Computed values

In2Al3As4P [Imm2, orthorhombic]; HSEsol; computed E_gap 1.49 eV
cubic AlN [F-43m, cubic]; SevenNet-0+D3(BJ) (machine-learned potential); volume 10.4 Å³/atom; vs measured: AlN (P63mc): volume 10.43 Å³/atom (diffraction)
TiSiO4 [I-4, tetragonal], neutral Ti vacancy, 24-atom cell, from the pure elements; DFT (PBE); formation energy 16.61 eV
Ta2NbMoC3 [Pm]; PET-OMat-S (machine-learned potential); ΔEf -0.44 eV per atom
Sn2Ge2Se3S, sheet; DFT (PBEsol) (remark: doubtful); VBM depth below vacuum 4.72 eV
HfZrSn4S8Se4 [Cm, monoclinic]; r²SCAN+rVV10 (remark: doubtful); electron band mass 0.54 m0
Ruddlesden–Popper Sr3Ti2O7, neutral Ti vacancy, 24-atom cell; DFT (PBEsol); total magnetic moment per cell 4 Bohr magnetons; maximum atom-resolved spin moment 0.634 Bohr magnetons
příbramite (CuSbSe2), (010) face, 4.0 Å film; DFT (PBE); VBM depth below vacuum 4.89 eV; vs measured: CuSbSe2 (Pnma): ionisation energy 4.88 eV (hydrazine solution-processed film)
Li2MgZrO4(100) [I-4m2, tetragonal], 4.2 Å film; HSE06 hybrid DFT; electron affinity 1.18 eV
Ba2ZrTiO6 [Fm-3m, cubic], neutral Zr vacancy, 40-atom cell, from the pure elements; DFT (PBE); formation energy 14.80 eV
CsRbPtCl6 [F-43m]; DFT (PBE); volume 31.0 Å³/atom
CrOCl, Fe substituting for Cr in a sheet, 1 in 8; DFT (PBEsol); cell length a 3.176 Å; unit-cell edge length b 3.810 Å; thickness between the outermost atoms 5.118 Å; mean dopant–neighbour distance over the 4 closest atoms 2.081 Å; per-atom area change ΔA/A0 -0.106 %